Calculations on the (001) surface of α-MgH2 [P42/mnm] (18.0 Å film) with PBEsol+D3(BJ) yield an ionization potential of 5.34 eV.
With r²SCAN, we obtain for a (100)-oriented tetragonal SrFe2As2 surface [I4/mmm] (4.0 Å film) (remark: doubtful) a calculated band gap of 0.31 eV.
Calculations on a sheet of vulcanite (CuTe) [Pmmn] (2 layers) with revPBE+D3(BJ) yield a work function of 4.30 eV.
With PBEsol, we obtain for a silicon dopant on an aluminum site (site 2 of 2) in trigonal GaAlN2 [P3m1] (under +1.6% of biaxial strain in the (0001) plane, 1 in 8) a lattice constant a of 3.197 Å, a lattice constant c of 10.12 Å, a mean distance from the doped site to its 4 nearest neighbours of 1.809 Å and a change in volume per atom of 0.204 %.
With PBE, we obtain for the (110) surface of TiGeSi [F222] (4.3 Å film) (remark: doubtful) a density of states within about 0.2 eV of the Fermi level of 0.472 states/eV per atom.
Calculations on the (11-20) surface of Ti2PBr [P-6m2] (5.1 Å film) with PBE yield a surface energy of 0.80 J/m2.
Calculations on a (100)-oriented orthorhombic MgNi2AgGe2 surface [Pmn21] (6.1 Å film) with PBE yield a work function of 4.27 eV.
Calculations on tetragonal NbRu2Al [P4/mmm] with r²SCAN yield a density of states within about 0.4 eV of the Fermi level of 0.274 states/eV per atom.
With r2SCAN+D3(BJ), we obtain for monoclinic BiSb5Te9 [Cm] a lattice constant a of 22.35 Å, a lattice constant b of 4.296 Å, a lattice constant c of 10.64 Å, a density of 6.573 g/cm³, a mean distance to the nearest neighbour of 3.031 Å and a β of the conventional cell of 103.5 °.
With r2SCAN+D3(BJ), we obtain for AgP2BiSe6 [R-3] a lattice constant a of 6.662 Å and a lattice constant c of 39.96 Å. Experimentally, AgP2BiSe6 (R-3) has a = 6.644, c = 39.636 Å (powder X-ray diffraction).
Calculations on an atomically thin sheet of monoclinic ZrSnS4 [P2/m] (3 layers) with LDA (remark: doubtful: the gap is so narrow that the bands may be crossed or inverted) yield a calculated smallest direct gap of 0.719 eV.
Calculations on monoclinic Al5GaPN5 [Cm] with SevenNet-l3i5 (machine-learned potential) yield a longitudinal speed of sound in a polycrystal of 8.623 km/s, a transverse speed of sound in a polycrystal of 4.656 km/s and an elastic Debye temperature of 675.1 K.